First-principles data

formula, symmetry, case, measured, method, remark, result
monoclinic C₄H₁₂CuN₂O₄, P2₁/c, under 2 GPa pressure, -, optB86b-vdW+U, doubtful, average electron effective mass 5.06 m₀
rhombohedral LaZrP₂, R3̄m, -, -, DFT-PBEsol, -, atomic volume 22 Å3/atom
hexagonal LaCmBr₃Cl₃, P6̄, uniaxial strain ∥ [112̄0]: -1.5%, -, DFT-PBEsol, -, unit cell dimension c 4.323 Å; ρ 5.685 g cm⁻³; average nearest-neighbor distance 2.933 Å; minimum distance from La to its nearest neighbors 2.901 Å; first-shell La bond distance (max.) 3.087 Å; average Poisson strain 0.401 %
MgSe2, Pnnm, -, -, SCAN+rVV10, -, atomic volume 23 Å3/atom
tetragonal CaLiGa₃, I4̄m2, lattice fixed to that of CaZnGa₃, -, DFT (r2SCAN), -, compression modulus 56 GPa
tetragonal Tl₂SeCl₄Br₂, I4/mmm, (001) plane strained biaxially by -3%, -, TM, -, average electron effective mass 0.55 m₀
tetragonal K₂ZrF₄Br₂, I4/mmm, -, -, SevenNet-0 (machine-learned potential), -, compression modulus 15 GPa
tetragonal CrAl₃, I4/mmm, -, CrAl3 (phase not stated): formation enthalpy -12 kcal/mol (298 K), PET-OMat-S (machine-learned potential), -, E_f -0.1 eV per atom
trigonal CoAuAg₄Sn₆, P3̄m1, -, -, hybrid DFT (HSE06), doubtful: it includes the strain energy of another functional's geometry, E_f 0.1 eV per atom
tetragonal In₄Ga₃AlSb₈, P4̄m2, -, -, DFT (r2SCAN), doubtful: the gap is so narrow that the bands may be inverted, average electron effective mass 0.02 m₀
orthorhombic ordered Rb₀.₈Na₀.₂I, Immm, -, -, PET-OMat-S+D3(BJ) (machine-learned potential), -, wavenumber of the lowest-lying optical phonon at the Brillouin zone centre (negative if imaginary) -40.78 cm^-1
monoclinic VSeS, Pm, -, -, HSE06+D3(BJ), -, net magnetic moment μ 0.4 Bohr magnetons per atom
tetragonal CoPtAgAl₃, I4/mmm, lattice fixed to that of CoNiAgAl₃, -, hybrid DFT (HSE06), -, average DOS within approximately ±0.4 eV of the Fermi level 0.164 states/eV per atom; spin polarization ratio near the Fermi energy 17.05 %; maximum spin magnetic moment on a single atom 1.490 Bohr magnetons
hexagonal UPdAl, P6̄2m, -, -, optB88-vdW+SOC, -, average DOS within approximately ±0.2 eV of the Fermi level 1.718 states/eV per atom; maximum spin magnetic moment on a single atom 1.721 Bohr magnetons; maximum magnitude of the site-projected orbital moment 1.905 Bohr magnetons
rhombohedral GaIn₃AlN₅, R3m, -, -, SevenNet-0 (machine-learned potential), -, G_VRH 59.67 GPa; E_Hill 156.5 GPa; elastic stiffness c11 229.9 GPa; elastic stiffness c12 95.58 GPa; elastic stiffness c13 79.34 GPa; elastic stiffness c33 280.5 GPa
orthorhombic V₄CoNi₃Si₄, Pmm2, -, -, DFT-PBEsol, -, Debye temperature (elastic) 479.3 K
monoclinic Hg₂Be₃Se₃Te₂, Cm, uniaxial strain ∥ [010]: +1%, -, DFT (r2SCAN), -, atomic volume 24 Å3/atom
cubic LaAgZn₂, Fm3̄m, lattice fixed to that of ZrAgZn₂, -, DFT-PBEsol, -, calculated bandgap energy 0.0 eV
hexagonal BaIrGa₂, P6₃/mmc, -, -, DFT-PBEsol, -, average DOS within approximately ±0.2 eV of the Fermi level 0.813 states/eV per atom; relative energy E_rel (reference: Cmcm structure) 17.69 meV/atom
tetragonal ordered GaAs₀.₄P₀.₆, I4̄m2, -, -, DFT-PBEsol, -, atomic volume 21 Å3/atom
trigonal copper(I) orthovanadate, P3̄m1, -, -, rev-vdW-DF2, -, atomic volume 12 Å3/atom
Au3Ge, Pmmn, -, -, DFT-PBEsol, -, atomic volume 17 Å3/atom
MnC2N2S2, C2/m, spins parallel, "MnC2N2S2 (C2/m): ordered moment 4.02 μB (for Mn, at 1.5 K, by neutron diffraction, on a powder)", rev-vdW-DF2, -, maximum spin magnetic moment on a single atom 4.286 Bohr magnetons
monoclinic Sc₂BiSbSe₆, Cm, shear strain of +3% between the [001] and [010] directions, -, HSE06+D3, -, calculated lowest direct bandgap 1.467 eV; ΔE vs. the undeformed cell 2.307 meV/atom; shear stress τ 0.942 GPa
monoclinic Te₂SeSO₈, Cm, -, -, DFT-PBEsol, doubtful, hole effective mass m_h* harmonically averaged over directions 2.692 m₀
Al4ZrTi2O12, R-3, +1.5% uniaxial strain along [11-20], -, DFT (r2SCAN), -, atomic volume 10 Å3/atom
trigonal NbMo₂S₃Se₃, P3m1, -, -, MN12-SX, -, calculated bandgap energy 0.0 eV
orthorhombic carbon dioxide, Pbcn, -, "CO2 (Pa-3): volume 14.82 Å³/atom (150 K, diffraction)", rev-vdW-DF2, -, atomic volume 15 Å3/atom
orthorhombic ordered Al₀.₆₂₅Ga₀.₃₇₅N, C222, uniaxial strain ∥ [100]: +1.5%, -, DFT (LDA), -, average electron effective mass 0.33 m₀
rhombohedral MgZn₃STe₃, R3m, -, -, rMGGAC, -, hole effective mass m_h* harmonically averaged over directions 0.377 m₀
cubic CoRu₂Sb, Fm3̄m, -, -, DFT (r2SCAN), without LO-TO splitting, highest phonon wavenumber at q = 0 (without LO–TO splitting) 218 cm^-1
ordered WS₁.₅Te₀.₅, -, 2D form, -, hybrid DFT (HSE06), -, calculated bandgap energy 2.1 eV